Simulation summary

Q: What does r2SCAN give for the (110) facet of tetragonal Hf2RhZn [P4/mmm] (7.0 Å slab)?
A: The computed band gap is 0.0 eV.

Q: What does HSE06 give for a (010) thin film of TaPd6Cu5 (t_film ≈ 12 Å, surface ∥ parent {110}_tet, Ni replacing the outermost Cu)?
A: The computed band gap is 0.0 eV.

Q: What does PBEsol give for MgCdZn8O10 [Cmmm] (remark: doubtful: it relaxed to a cell whose proportions differ from the given one's by over 8%)?
A: The computed band gap is 0.0 eV.

Q: What does HISS+SOC give for the (010) facet of monoclinic Cu2CdGeS3Te [Cm] (4.0 Å slab)?
A: The computed band gap is 2.7 eV.

Q: What does r2SCAN give for tetragonal ordered Mg0.2Cd0.8O [I4/mmm]?
A: The computed band gap is 0.4 eV.

Q: What does r2SCAN+rVV10 give for the (001) surface of CoPSe [P213] (8.3 Å film)?
A: The computed band gap is 0.3 eV.

Q: What does HSE06 give for orthorhombic SrZn [Pnma]?
A: The computed band gap is 0.0 eV.

Task: estimate the HSE06 result for monoclinic V6BC3 [C2/m].
Answer: computed band gap 0.0 eV

Task: estimate the HISS result for the (010) surface of Ba3SiI2 [Fddd] (3.5 Å film).
Answer: computed band gap 1.0 eV

Q: What does HSE06 give for the (10-10) surface of Zr6Al2P [P-62m] (13.0 Å film)?
A: The computed band gap is 0.0 eV.

Task: estimate the MS2 result for monoclinic SrSiF [C2/m].
Answer: computed band gap 0.7 eV

Q: What does HSE06 give for the (10-11) facet of A-type Y2O3 [P-3m1] (22.1 Å slab)?
A: The computed band gap is 1.4 eV.
In experiments on bulk Y2O3 (bixbyite, Ia-3), the band gap is 5.5 eV.

Q: What does r2SCAN give for FeCoGaSi [F-43m]?
A: The computed band gap is 0.0 eV.

Q: What does PBEsol give for tetragonal SrNbIr [P4/nmm]?
A: The computed band gap is 0.0 eV.

Task: estimate the vdW-DF3-opt1 result for a (110) film of Rb3Bi (about 10 Å thick, with Na for the outermost Rb).
Answer: computed band gap 0.0 eV

Task: estimate the r2SCAN result for orthorhombic Rh4Pd [Immm].
Answer: computed band gap 0.0 eV

Task: estimate the HSE06 result for triclinic ordered Zn0.625Cd0.375Te [P1].
Answer: computed band gap 1.9 eV

Task: estimate the PBEsol result for the (100) facet of tetragonal CaPtPdGa2 [P4/nmm] (8.2 Å slab).
Answer: computed band gap 0.0 eV

Task: estimate the r2SCAN result for the (110) surface of V5Al4 [I4/mmm] (6.1 Å film).
Answer: computed band gap 0.0 eV

Q: What does PBEsol give for orthorhombic NaCuZrTe3 [Pnma]?
A: The computed band gap is 0.0 eV.

Q: What does HSE06 give for orthorhombic SrCo2GeN [Cmcm]?
A: The computed band gap is 0.0 eV.

Q: What does r2SCAN+SOC give for the (100) facet of orthorhombic Rb2PdN2O4Cl2 [Cmce] (7.6 Å slab)?
A: The computed band gap is 2.3 eV.

Q: What does optPBE-vdW give for the (010) facet of monoclinic Ti4Mo3 [Cm] (6.3 Å slab)?
A: The computed band gap is 0.0 eV.

Q: What does HSE06 give for the (010) facet of monoclinic Cd4HgS4Se [Cm] (6.2 Å slab)?
A: The computed band gap is 2.4 eV.